Simulation summary

HSE06 hybrid DFT predicts that SrLa3Mg4 intermetallic (#139) (remark: doubtful: it includes the strain energy of another functional's geometry) has an energy relative to the P4/mmm ordering of -0.851 meV per atom.
r²SCAN+D3(BJ) predicts that vanadium disulfide (VS2) (#187) has a magnetization M of 0.32 μB per atom.
PET-OMat-S+D3(BJ) (machine-learned potential) gives C10H5Cl2NO2 (P-1) (at 1 GPa) a volume per atom of 10.5 Å3/atom. Measurements on C10H5Cl2NO2 (P-1) at ambient pressure find a volume of 11.82 Å³/atom (173 K, diffraction).
TM predicts that S5 Sn3 Te1 (#156) has a theoretical bandgap energy of 0.00 eV.